Computed values

Formula, Symmetry, System, Functional, Remark, Result, expt.
FeNi5Pt2, P4/mmm, -, PET-OMat-S (machine-learned potential), -, lowest optical phonon frequency at Γ (imaginary shown as negative) 98.56 cm^-1, -
As2Ga3N, P3m1, +1% uniaxial strain along [0001], DFT (PBE), -, V/N 19.7 A^3/atom, -
AlBiO3, R3m, -1.2% biaxial strain in the (0001) plane, r2SCAN meta-GGA, doubtful, shortest bond length from Bi to its first coordination sphere 2.267 Å; longest Bi–neighbour distance in the first coordination sphere 2.267 Å, -
L10 MnPd, -, -, MS2, -, net magnetic moment μ 0.00 μ_B/atom, -
alpha-quartz silica, -, +0.8% biaxial strain in the (0001) plane, PET-OMat-S (machine-learned potential), -, energy difference ΔE with respect to the unstrained lattice 0.481 meV/atom; average in-plane stress (σ_xx + σ_yy)/2 (tensile > 0) 0.716 GPa, -
YSc4N5, C2/m, "+2% biaxial strain in the (001) plane, other dimensions held", r2SCAN meta-GGA, -, energy difference ΔE with respect to the unstrained lattice 13.35 meV/atom; average in-plane stress (σ_xx + σ_yy)/2 (tensile > 0) 8.870 GPa, -
cuprite copper(I) oxide, -, -1.5% uniaxial strain along [111], DFT (PBEsol), -, theoretical minimum direct band gap 0.541 eV, unstrained Cu2O (Pn-3m): band gap = 2.12 eV (300 K)
wurtzite AlSb, P63mc, "+1% biaxial strain in the (0001) plane, other dimensions held", HSE06@PBE, -, theoretical minimum direct band gap 1.365 eV, unstrained AlSb (F-43m): smallest direct gap = 2.3 eV
IGZO, R3m, -, HSE06 hybrid DFT, -, theoretical band gap 2.76 eV, InGaZnO4 (phase not stated): band gap = 3.4 eV
GeInO7SiY, P1, "+2% biaxial strain in the (001) plane, other dimensions held", HSE06@PBE, -, theoretical minimum direct band gap 4.511 eV, -
PtNiGe2, Pmc21, +2.4% uniaxial strain along [010], PBE+SOC, -, "near-Fermi-level density of states (DOS, window half-width ≈ 0.2 eV) 0.302 states/eV per atom", -
lithium metathiogermanate, Cc, +3.38% shear strain between [001] and [010], DFT-LDA, doubtful, hole effective mass (harmonic mean over directions) 0.760 m_0, -
SnTe2Zn, Cm, -, DFT (PBEsol), -, isotropic aggregate V_S 1.755 km s⁻¹; Debye temperature (elastic) 193.5 K, -
MoS3SeW, P3m1, +1.2% biaxial strain in the (0001) plane, GW (G0W0 from PBE), -, theoretical band gap 1.21 eV, -
AgCl6Cs2Y, Fm-3m, -2% biaxial strain in the (001) plane, DFT (PBEsol), -, theoretical minimum direct band gap 3.821 eV, -
CIrNi, Fdd2, -, DFT (PBE), -, length of lattice vector a 8.836 Å; b-axis length 9.942 Å; unit cell dimension c 6.181 Å, -
AlGaSe4Zn, I-4, -, PET-OMat-S+D3(BJ) (machine-learned potential), -, polycrystalline shear modulus in the Voigt-Reuss-Hill approximation 27.32 GPa; modulus of elasticity (Hill average) 67.72 GPa; stiffness matrix element C11 63.22 GPa; stiffness matrix element C12 30.45 GPa; stiffness matrix element C13 33.53 GPa; stiffness matrix element C33 69.34 GPa, -
Hf2Se6Zr, -, two-dimensional structure, PBE0@PBE, -, theoretical band gap 1.90 eV, -
CoNiCuAl3, Amm2, -, SCAN, -, "near-Fermi-level density of states (DOS, window half-width ≈ 0.2 eV) 0.398 states/eV per atom", -
A15 GaMo3, -, -, DFT-LDA, -, V/N 14.6 A^3/atom, "volume = 15.05 Å³/atom (2 K, diffraction)"
mercuric sulfate, F-43m, at 8 GPa, HSE06@PBE, -, theoretical minimum direct band gap 4.898 eV, -
α-tin, Fd-3m, -, SevenNet-l3i5 (machine-learned potential), -, polycrystalline shear modulus in the Voigt-Reuss-Hill approximation 5.96 GPa; modulus of elasticity (Hill average) 16.65 GPa; stiffness matrix element C11 34.71 GPa; stiffness matrix element C12 22.84 GPa; stiffness matrix element C44 5.98 GPa; Voigt-Reuss-Hill Poisson ratio ν_VRH 0.396, "C11 = 69 GPa (gray tin, 300 K), C12 = 29.3 GPa (semiconducting form), C44 = 32 GPa (inelastic neutron scattering data); Sn (I41/amd): shear modulus = 19 GPa (single crystal), Young's modulus = 50 GPa (293 K, annealed), Poisson's ratio = 0.34 (polycrystal, rolled)"
AlInSb2, P-4m2, "+1.5% uniaxial strain along [001], other dimensions held", SCAN, -, theoretical minimum direct band gap 0.722 eV, -
O4SiSn, Cmmm, "-3% biaxial strain in the (001) plane, other dimensions held", DFT (PBE), without LO-TO splitting, ω_max(Γ) 887 cm^-1, -
HfN4Zr3, Pm-3m, -, PET-OMAD-S (machine-learned potential), -, V/N 11.7 A^3/atom, -
MoSeTe, P-6m2, -, optB88-vdW, doubtful: it includes the strain energy of another functional's geometry, formation energy per atom -0.44 eV/atom, -
AuCoSi2, Pmn21, -, DFT (PBE), -, length of lattice vector a 3.524 Å; b-axis length 5.475 Å; unit cell dimension c 5.930 Å; density ρ 9.058 g/cc; mean nearest-neighbour distance 2.355 Å, -
Cs2RbMnF5, P4/mbm, -, r2SCAN meta-GGA, -, net magnetic moment μ 0.56 μ_B/atom, -
AsBiGaIn, Pmm2, -, DFT (PBEsol), -, formation energy per atom -0.04 eV/atom, -
IrPd3Si4, Pm, -, SevenNet-l3i5 (machine-learned potential), -, V/N 15.1 A^3/atom, -
C2GePb, P-4m2, +1% uniaxial strain along [110], DFT (PBEsol), -, theoretical band gap 0.40 eV, -
NbW2CN2, C2, -, DFT (PBEsol), -, shortest bond length from C to its first coordination sphere 2.181 Å; longest C–neighbour distance in the first coordination sphere 2.205 Å, -